1. LiFeF4 [Cmmm, orthorhombic], uniaxial ε_[100] = +1.6%, ε⊥ = 0: HSE06 magnetic moment per atom 0.00 μB/atom
2. WSiGe [P3212, trigonal], fixed TaSiGe cell: r²SCAN (remark: without LO-TO splitting) highest Γ-point phonon frequency 349 1/cm
3. BaSrAg2P2 [P-3m1, trigonal]: r²SCAN formation energy per atom -0.89 eV per atom
4. Y4Se3O4 [Amm2, orthorhombic]: r²SCAN electron effective mass m* 0.16 m0
5. NbNi2Cu [P4/mmm, tetragonal]: HISS (remark: without LO-TO splitting) highest Γ-point phonon frequency 233 1/cm
6. theta-Al2Cu [I4/mcm]: EAM (force field) (remark: without LO-TO splitting) highest Γ-point phonon frequency 302 1/cm
7. CaAg3Ga [I4mm, tetragonal]: r²SCAN formation energy per atom -0.21 eV per atom
8. YBS3 [C2/m, monoclinic], +0.75% isotropic strain within the (001) plane: HSE06 theoretical minimum direct band gap 2.614 eV, energy relative to the unstrained structure 0.892 meV/atom, average in-plane stress (σxx + σyy)/2 (tensile > 0) 1.050 GPa
9. WRh2Cu [Pmmm, orthorhombic]: r²SCAN+D3(BJ)-ATM formation energy per atom -0.13 eV per atom
10. Ta3Mo2WB6 [C2, monoclinic]: r²SCAN a-axis length 7.022 angstrom, lattice parameter b 8.552 angstrom, unit-cell parameter c 4.486 angstrom, volumetric mass density 12.65 g/cm^3, mean distance to the closest neighbouring atom 2.111 angstrom, interaxial angle β in the conventional cell 106.7 deg
11. CuPt-ordered InAlP2 [R3m, rhombohedral], at p = 1.5 GPa: HSE06 theoretical minimum direct band gap 2.543 eV; vs observed: In0.5Al0.5P (zincblende random alloy, F-43m): smallest direct gap = 2.6 eV (film, low-temperature optical absorption)
12. CrIr3 [Pm-3m], +1% uniaxial strain along [111]: PBEsol+DMFT maximum long-time d-shell magnetic moment in the paramagnetic phase 1.146 Bohr magnetons, maximum short-time (τ = 0) d-shell moment 2.331 Bohr magnetons, mass enhancement m*/m 1.844
13. Al3NPAs [Imm2, orthorhombic]: r²SCAN volume 17.1 Å³ per atom
14. HgSc4As4S [R3m, rhombohedral]: HISS electron effective mass m* 0.38 m0
15. Ag3Te2 [P4mm, tetragonal]: SevenNet-0 (machine-learned potential) formation energy per atom -0.06 eV per atom
16. Sc4PAs3 [Cmmm, orthorhombic], ε_[010] = -1.5%, uniaxial: r²SCAN+SOC N(E) within ~0.2 eV of EF 0.107 states/eV per atom, energy relative to the unstrained structure 3.016 meV/atom, tension-positive uniaxial stress -3.252 GPa
17. Sr4Cl3FAt4 [I-42m, tetragonal]: rVV10 (remark: doubtful) harmonic mean of the directional hole effective masses 0.777 m0
18. Zn8Te7S [P3m1, trigonal]: GGA-PBEsol harmonic mean of the directional hole effective masses 0.229 m0, Hill shear modulus 24.48 GPa, Young's modulus (Voigt–Reuss–Hill average) 63.54 GPa, highest Γ-point phonon frequency of the simulation cell 281.5 1/cm, alloy formation enthalpy from the P63mc parent compounds ZnS and ZnTe 20.61 meV/atom, Poisson's ratio (Voigt–Reuss–Hill average) 0.298
19. AlB2P3 [P3m1], at 5 GPa: HSE03 N(E) within ~0.4 eV of EF 0.078 states/eV per atom
20. HgZn3SeTe3 [Pmm2, orthorhombic], sheared by +1.12% between the [100] and [010] axes: Stillinger-Weber (force field) (remark: without LO-TO splitting) highest Γ-point phonon frequency 305 1/cm
21. Sn4Si3C [P3m1, trigonal], +0.75% isotropic strain within the (0001) plane: GAM volume 25.6 Å³ per atom
22. Zn3Be3Se5Te [P3m1]: GGA-PBEsol static dielectric constant ε0 9.3
23. Ti2NbSn [Ama2, orthorhombic]: GGA-PBEsol K0 139 GPa
24. RbLi2F3 [Immm, orthorhombic]: GGA-PBEsol formation energy per atom -2.84 eV per atom
25. InNbO4 (indium niobate) [Cmmm, orthorhombic]: r²SCAN0 theoretical band gap 4.76 eV
26. enargite-type copper thiophosphate, +0.8% isotropic strain within the (001) plane: r²SCAN a-axis length 7.279 angstrom, lattice parameter b 6.341 angstrom, unit-cell parameter c 6.011 angstrom, volumetric mass density 4.188 g/cm^3, mean distance to the closest neighbouring atom 2.160 angstrom, minimum distance from S to its nearest neighbors 2.085 angstrom; vs observed: Cu3PS4 (Pmn21): a = 7.282, b = 6.339, c = 6.075 Å (diffraction, on the paper's own axes)
27. InAg4Sn [C2/m, monoclinic]: r²SCAN volumetric mass density 9.435 g/cm^3, mean distance to the closest neighbouring atom 2.914 angstrom, a-axis length 9.493 angstrom, lattice parameter b 3.897 angstrom, unit-cell parameter c 6.753 angstrom, interaxial angle β in the conventional cell 110.4 deg
28. KLiBe2As2 [P-3m1, trigonal]: GGA-PBEsol (remark: without LO-TO splitting) highest Γ-point phonon frequency 570 1/cm
29. AlGeSe [R-3m, rhombohedral]: HLE16 electron effective mass m* 0.17 m0
30. BaTeO3 [P21/m]: r²SCAN volumetric mass density 5.559 g/cm^3, mean distance to the closest neighbouring atom 2.047 angstrom, lattice parameter b 5.937 angstrom, unit-cell parameter c 7.095 angstrom, interaxial angle β in the conventional cell 106.2 deg; vs observed: a = 4.633, b = 5.943, c = 7.104 Å (X-ray diffraction, on the paper's own axes)
31. CaClI [C2/m], +3% uniaxial strain along [001]: rVV10 lowest ω_opt(Γ) (< 0 if imaginary) 40.53 1/cm
32. AgRhS2 [R-3m]: GGA-PBEsol harmonic mean of the directional hole effective masses 0.883 m0, Hill shear modulus 25.63 GPa, Young's modulus (Voigt–Reuss–Hill average) 71.06 GPa, second-order elastic constant C11 136.3 GPa, second-order elastic constant C12 61.55 GPa